At the PBE level, Y5Rh3 (P63/mcm) shows a magnetic moment of 0.00 Bohr magnetons per atom.
At the r²SCAN level, Al2CrTe4 (I4/m) shows a highest magnetic moment on any atom of 3.80 Bohr magnetons, a magnetization of 0.21 T and an energy of the lowest non-ferromagnetic order relative to the ferromagnetic state of 2 meV per magnetic atom.
According to HSEsol, tetragonal Al4BAs5 (I-4) has a calculated bandgap energy of 1.78 eV.
At the r²SCAN level, orthorhombic GdPdSn (Pnma) shows a volume per atom of 22.5 Å³/atom. When it is measured, the volume is 22.08 Å³/atom (diffraction).